## IrInO4 (#13)
r²SCAN results
calculated band gap: 0.00 eV

## zinc blende GaP (#216)
an optimally tuned hybrid with spin-orbit coupling results
calculated band gap: 2.32 eV
experiment: band gap 2.26 eV (cubic, 300 K)

## Ca3BN3 (#123)
DD-r²SCANH results
calculated band gap: 1.93 eV

## Hg4MgTe5 (#119)
HSE06 with spin-orbit coupling results
calculated band gap: 0.20 eV

## Lu2BaO4 (#62)
r²SCAN results
calculated band gap: 3.54 eV

## orthorhombic InS (Pnnm)
evGW0 results
calculated band gap: 2.03 eV
experiment: band gap 1.9 eV (orthorhombic)

## Suzuki-type MgLi6Br8
HSE results
calculated band gap: 5.96 eV

## Zn3MgS4 (#215)
HSE results
calculated band gap: 3.62 eV
experiment: Zn0.75Mg0.25S (alloy, P63mc): band gap 3.95 eV (film, 300 K, optical transmission)

## In2ZnGeN4 (#31)
HSE results
calculated band gap: 1.71 eV

## Cu6ZnAl3 (P3m1)
r²SCAN results
calculated band gap: 0.00 eV

## langasite-type Zn3La3Ge2SbO14
DD-RSH-CAM with spin-orbit coupling results
calculated band gap: 6.40 eV

## LiP (#14)
HSE results
calculated band gap: 1.48 eV

## Sr3P2 (#122)
HSE results
calculated band gap: 0.66 eV

## Ge3Te4 (#166)
HSEsol results
calculated band gap: 0.00 eV

## ScY2N3 (#164)
G0W0 with spin-orbit coupling results
calculated band gap: 1.08 eV

## cubic AlAs
HSE results
calculated band gap: 2.10 eV
experiment: band gap 2.16 eV (cubic, indirect)

## GaGeTe (#166)
DD-r²SCANH with spin-orbit coupling results
calculated band gap: 0.86 eV

## PrInO3 (Pnma)
r²SCAN results
remark: 4f levels left out
calculated band gap: 3.40 eV

## Li2Ca2Si5O13 (P-1)
DD-r²SCANH results
calculated band gap: 9.02 eV

## laurionite-type SrOHI
HSE results
calculated band gap: 4.87 eV

## HgIn4As4Se (R3m)
HSE results
calculated band gap: 0.24 eV

## AlSe (#194)
r²SCAN+rVV10 results
calculated band gap: 1.58 eV

## CdInSbTe (R3m)
HSE results
calculated band gap: 0.82 eV

## α2-GaTi3
GGA-PBEsol results
calculated band gap: 0.00 eV